| Compound | Symmetry | Functional | Remark | Result | experiment |
|---|---|---|---|---|---|
| alpha-Al2O3 | R-3c | LDA | - | shear modulus (isotropic average) 163 GPa; Young's modulus of a randomly oriented polycrystal 404 GPa; ν_iso 0.239; elastic constant C11 494 GPa; elastic constant C12 165 GPa; elastic constant C13 127 GPa | shear modulus 162 GPa (isotropic average), Young's modulus 380 GPa (α), Poisson's ratio 0.27 (sapphire, 293 K), C11 496.8 GPa (single crystal, 300 K), C12 160 GPa (sapphire, 293 K), C13 112.2 GPa (trigonal, single crystal, 300 K) |
| W5B21 | P6_3/m | LDA | - | shear modulus (isotropic average) 258 GPa; Young's modulus of a randomly oriented polycrystal 605 GPa; ν_iso 0.171 | - |
| post-perovskite CaPtO3 | - | vdW-DF3-opt2 | - | shear modulus (isotropic average) 75.4 GPa; Young's modulus of a randomly oriented polycrystal 196 GPa; ν_iso 0.298; elastic constant C11 349 GPa; elastic constant C12 97.8 GPa; elastic constant C13 67.5 GPa | - |
| MgAl2O4 spinel | Fd-3m | r2SCAN+rVV10 | - | shear modulus (isotropic average) 107 GPa; Young's modulus of a randomly oriented polycrystal 272 GPa; ν_iso 0.277; elastic constant C11 285 GPa; elastic constant C12 162 GPa; elastic constant C13 162 GPa | shear modulus 112 GPa (ceramic, 298 K, extrapolated to zero porosity), Young's modulus 250 GPa (ceramic), Poisson's ratio 0.28 (spinel, ceramic), C11 282.9 GPa (spinel, single crystal, MHz ultrasonics), C12 153 GPa (spinel, single crystal, 298 K) |
| Ni2SiO4 spinel | - | B3LYP | - | shear modulus (isotropic average) 105 GPa; Young's modulus of a randomly oriented polycrystal 270 GPa; ν_iso 0.285; elastic constant C11 344 GPa; elastic constant C12 142 GPa; elastic constant C13 142 GPa | shear modulus 106 GPa (spinel, single crystal, 298 K), C11 366 GPa (single crystal, 293 K, Brillouin spectroscopy), C12 155 GPa (spinel, single crystal, 298 K); Ni2SiO4 (olivine, Pnma): Poisson's ratio 0.29 (single crystal, 298 K, Hill average of single-crystal constants, Brillouin scattering) |
| chalcopyrite CuGaS2 | I-42d | HSE06+D3 | - | shear modulus (isotropic average) 37.9 GPa; Young's modulus of a randomly oriented polycrystal 99.6 GPa; ν_iso 0.315; elastic constant C11 119 GPa; elastic constant C12 72.8 GPa; elastic constant C13 75.1 GPa | - |
| celestine (SrSO4) | Pnma | r2SCAN+rVV10 | - | shear modulus (isotropic average) 25.4 GPa; Young's modulus of a randomly oriented polycrystal 68.2 GPa; ν_iso 0.343; elastic constant C11 119 GPa; elastic constant C12 55.9 GPa; elastic constant C13 51.6 GPa | shear modulus 21.4 GPa (celestite), Poisson's ratio 0.38 (celestite, isotropic polycrystalline average) |
| cubic KTaO3 | - | LAK | - | shear modulus (isotropic average) 135 GPa; Young's modulus of a randomly oriented polycrystal 333 GPa; ν_iso 0.235; elastic constant C11 456 GPa; elastic constant C12 86.5 GPa; elastic constant C13 86.5 GPa | shear modulus 124 GPa, Young's modulus 316 GPa, Poisson's ratio 0.27, C11 434.4 GPa (cubic perovskite, single crystal, Brillouin scattering), C12 102.7 GPa (cubic perovskite, single crystal, Brillouin scattering) |
| BaMn2P2 | I4/mmm | RPBE | - | shear modulus (isotropic average) 33.8 GPa; Young's modulus of a randomly oriented polycrystal 82.3 GPa; ν_iso 0.217; elastic constant C11 113 GPa; elastic constant C12 12.8 GPa; elastic constant C13 26.1 GPa | - |
| ZrB12 | Fm-3m | optB88-vdW | - | shear modulus (isotropic average) 205 GPa; Young's modulus of a randomly oriented polycrystal 475 GPa; ν_iso 0.157; elastic constant C11 436 GPa; elastic constant C12 128 GPa; elastic constant C13 128 GPa | C11 443 GPa (low-temperature measurement), C12 129 GPa (low-temperature measurement) |
| ThMn12-type TiBe12 | - | r2SCAN0 | - | shear modulus (isotropic average) 158 GPa; Young's modulus of a randomly oriented polycrystal 339 GPa; ν_iso 0.0745; elastic constant C11 388 GPa; elastic constant C12 -3.2 GPa; elastic constant C13 16.7 GPa | shear modulus 127 GPa (ceramic, ultrasonic velocity), Young's modulus 282 GPa (D2b), Poisson's ratio 0.099 (D2b) |
| Ca3Fe2Si3O12 | Ia-3d | HSEsol | - | shear modulus (isotropic average) 91.2 GPa; Young's modulus of a randomly oriented polycrystal 230 GPa; ν_iso 0.263; elastic constant C11 297 GPa; elastic constant C12 94.4 GPa; elastic constant C13 94.4 GPa | shear modulus 90 GPa (andradite, garnet, single crystal, 298 K, 96 mol% andradite), C11 289 GPa (andradite, garnet, single crystal, 298 K, 96 mol% andradite), C12 92 GPa (andradite, garnet, single crystal, 298 K, 96 mol% andradite) |
| rock-salt KI | - | r2SCAN | - | shear modulus (isotropic average) 6.65 GPa; ν_iso 0.272; elastic constant C44 4.0 GPa; elastic constant C66 4.0 GPa | shear modulus 6.21 GPa, Poisson's ratio 0.3, C44 3.69 GPa (fcc, single crystal, 300 K, adiabatic, ultrasonic) |
| half-Heusler LaPdBi | - | PBE+D3 | - | shear modulus (isotropic average) 35.5 GPa; Young's modulus of a randomly oriented polycrystal 92.5 GPa; ν_iso 0.302; elastic constant C11 138 GPa; elastic constant C12 48.1 GPa; elastic constant C13 48.1 GPa | Young's modulus 83 GPa (half-Heusler, polycrystal, spark plasma sintered, PEM) |
| Pb4FeSb6S14 | P2_1/c | HSE06+D3 | D3 may have made this false; near a switch in D3 | shear modulus (isotropic average) 23.2 GPa; Young's modulus of a randomly oriented polycrystal 59.4 GPa; ν_iso 0.279; elastic constant C11 74.3 GPa; elastic constant C12 24.6 GPa; elastic constant C13 38.5 GPa | - |
| alpha-Mg3Bi2 | P-3m1 | LDA | - | shear modulus (isotropic average) 17.6 GPa; Young's modulus of a randomly oriented polycrystal 46.3 GPa; ν_iso 0.319; elastic constant C11 68.8 GPa; elastic constant C12 36.8 GPa; elastic constant C13 23.8 GPa | shear modulus 13.4 GPa (resonant ultrasound spectroscopy), Young's modulus 36 GPa (by resonant ultrasound spectroscopy) |